{"formula": "Sc3RhNi2Ge3", "sg": "Amm2", "xc": "r2SCAN", "density of states within about 0.4 eV of the Fermi level [states/eV per atom]": 0.486}
{"formula": "Nb3Au", "sg": "Pm-3n, #223", "case": "Sb atom occupying a Nb lattice site, doped with 8.33% antimony", "xc": "HSEsol", "density of states within about 0.4 eV of the Fermi level [states/eV per atom]": 0.738}
{"formula": "Ti6Zn5CoN2", "sg": "Cm, #8", "case": "short dopant–dopant distance", "xc": "r²SCAN+rVV10", "density of states within about 0.4 eV of the Fermi level [states/eV per atom]": 0.676, "interaction energy of the pair (negative for attraction) [eV]": -0.256}
{"formula": "ζ′-Au5Sn", "experimental value": "a = 5.092, c = 14.333 Å (diffraction)", "xc": "r2SCAN", "lattice constant a [Å]": 5.156, "lattice constant c [Å]": 14.38}
{"formula": "Ca3YHf2As6", "sg": "C2/m, #12", "xc": "rMS-RPBEl", "density of states within about 0.4 eV of the Fermi level [states/eV per atom]": 0.273}
{"formula": "Zr3Ti3Sn2Si", "sg": "P-62m, #189", "xc": "vdW-DF3-opt1", "formation energy [eV per atom]": -0.66}
{"formula": "Mn2CoB2", "sg": "Cmmm, #65", "case": "Pd atom occupying a Co lattice site, sublattice concentration 1/6", "xc": "PBEsol", "substitution energy [eV]": 0.50}
{"formula": "LuBi2O4At", "sg": "P4/mmm, #123", "case": "Pb atom occupying a Bi lattice site, sublattice concentration 1/8", "xc": "BLYP", "remark": "doubtful", "net spin moment of the cell [μB]": 0.335, "largest spin moment on one atom [μB]": 0.072}
{"formula": "Sc3Se", "sg": "Pnma", "xc": "HISS", "density of states within about 0.4 eV of the Fermi level [states/eV per atom]": 0.604}
{"formula": "RuPd3Si4", "sg": "Pm", "xc": "optPBE-vdW", "formation energy [eV per atom]": -0.48}
{"formula": "Pt2AgGa", "sg": "P4/mmm, #123", "case": "neutral Pt self-interstitial, simulation box of 32 atoms", "xc": "r²SCAN+SOC", "density of states within about 0.4 eV of the Fermi level [states/eV per atom]": 0.276}
{"formula": "FeSeS", "sg": "P21/c", "xc": "PET-OMat-S (machine-learned potential)", "remark": "without LO-TO splitting", "highest zone-center phonon frequency [cm⁻¹]": 386}
{"formula": "FeCoNi4", "sg": "Pmm2, #25", "case": "(110) face, 8.0 Å slab", "xc": "r2SCAN", "surface energy [J/m²]": 2.20}
{"formula": "BaRhZn2", "sg": "R3m, #160", "case": "Fe atom occupying a Rh lattice site, sublattice concentration 1/8", "xc": "PBEsol", "density of states within about 0.4 eV of the Fermi level [states/eV per atom]": 0.589, "spin polarisation near the Fermi level [%]": -12.34, "net spin moment of the cell [μB]": 2.23, "largest spin moment on one atom [μB]": 2.260}
{"formula": "GaAl2P3", "sg": "Cmc21, #36", "case": "(110) face, 7.6 Å slab", "xc": "HISS+SOC", "ionization potential [eV]": 6.50}
{"formula": "La5PdCu2", "sg": "Fmmm, #69", "case": "neutral Cu antisite on the Pd site, 32-atom simulation cell, with respect to the elemental phases", "xc": "PBEsol", "formation energy [eV]": 1.37}
{"formula": "In5Al2As4Sb3", "sg": "Cm, #8", "case": "neutral Al vacancy (next to 3 As and 1 Sb), simulation box of 28 atoms", "xc": "HSE06", "calculated gap between filled and empty levels [eV]": 0.000}
{"formula": "La2Ag4AlCdIn2", "sg": "P4mm, #99", "xc": "r2SCAN", "remark": "doubtful: the cell and its end members may not have kept one structure", "energy of mixing from LaAg2AlIn and LaAg2CdIn in the P4/mmm structure [meV/atom]": 2.038}
{"formula": "Pt6Ag5", "sg": "C2/m, #12", "case": "(100) face, 7.4 Å slab", "xc": "vdW-DF-C09", "work function [eV]": 5.32}
{"formula": "MgCoO3", "sg": "R-3", "xc": "r2SCAN", "largest spin moment on one atom [μB]": 0.704}
{"formula": "MoRu2Ni", "sg": "Imm2, #44", "xc": "r2SCAN", "formation energy [eV per atom]": 0.09}
{"formula": "WMo3S2Te6", "sg": "Imm2, #44", "case": "neutral Te vacancy (next to 3 Mo), simulation box of 24 atoms", "xc": "PBE0", "remark": "doubtful: the moment doesn't fit the electron count, so bands are partly filled on this k-mesh", "calculated gap between filled and empty levels [eV]": 0.000, "net spin moment of the cell [μB]": 1, "largest spin moment on one atom [μB]": 0.741}
{"formula": "Fr2NaAlCl6", "sg": "Fm-3m, #225", "case": "(110) face, 14.6 Å slab", "xc": "PBEsol", "electron affinity [eV]": 2.83}
{"formula": "VCr", "sg": "Cmmm, #65", "case": "(010) face, 6.2 Å slab", "xc": "mBEEF", "surface energy [J/m²]": 3.00}
{"formula": "Hf3TiMo4N4", "sg": "I4mm, #107", "xc": "HSE06", "formation energy [eV per atom]": -1.17}
{"formula": "MgPt5Pd2", "sg": "I4/mmm, #139", "case": "(100) face, 5.8 Å slab", "xc": "SevenNet-0 (machine-learned potential)", "surface energy [J/m²]": 1.73}
{"formula": "Ca2CuZn4Ge3", "sg": "P-4m2, #115", "xc": "PBEsol", "density of states within about 0.4 eV of the Fermi level [states/eV per atom]": 0.263}
{"formula": "Cs4SSe", "sg": "R-3m, #166", "xc": "PBEsol", "remark": "doubtful: it relaxed to a cell whose proportions differ from the given one's by over 8%", "volume [Å³ per atom]": 45.3}
{"formula": "HfS2Cl2", "sg": "C2/m", "case": "sheet, 1 layer", "xc": "optB86b-vdW", "remark": "doubtful: it includes the strain energy of another functional's geometry", "formation energy [eV per atom]": -1.52}
{"formula": "L12 TiIr3", "sg": "Pm-3m, #221", "case": "Pt atom occupying a Ti lattice site, sublattice concentration 1/8", "xc": "r2SCAN", "lattice constant a [Å]": 3.855, "mean distance from the doped site to its 12 nearest neighbours [Å]": 2.718, "change in volume per atom [%]": 0.272}
{"formula": "YScSe2", "sg": "R3m, #160", "case": "neutral Se vacancy (site 2 of 2), simulation box of 28 atoms", "xc": "PBEsol", "density of states within about 0.4 eV of the Fermi level [states/eV per atom]": 0.482}
{"formula": "In2Ga6P3As5", "sg": "P1", "case": "neutral In-on-Ga antisite (site 3 of 6), 32-atom cell", "xc": "r2SCAN", "mean outward shift of the defect site's first shell of neighbours [Å]": 0.134, "largest shift of a host atom [Å]": 0.152}